{"compound": "PtB", "space_group": "#141", "method": "DFT (PBEsol)", "volume per atom [Å³ per atom]": 10.7, "measured": "PtB (P63/mmc): volume 9.91 Å³/atom (diffraction)"}
{"compound": "C10H2F4O2S", "space_group": "#2", "method": "r²SCAN+D4", "calculated smallest valence-to-conduction band gap at the same k-point [eV]": 3.322}
{"compound": "PbSn2ZnTe4", "space_group": "#99", "method": "MS-B86bl", "electronic DOS in a window of about ±0.2 eV centered on the Fermi energy [states/eV per atom]": 0.173}
{"compound": "ordered Mg0.2Cd0.4Hg0.4S", "space_group": "#160", "method": "DFT (r2SCAN)", "volume per atom [Å³ per atom]": 25.1}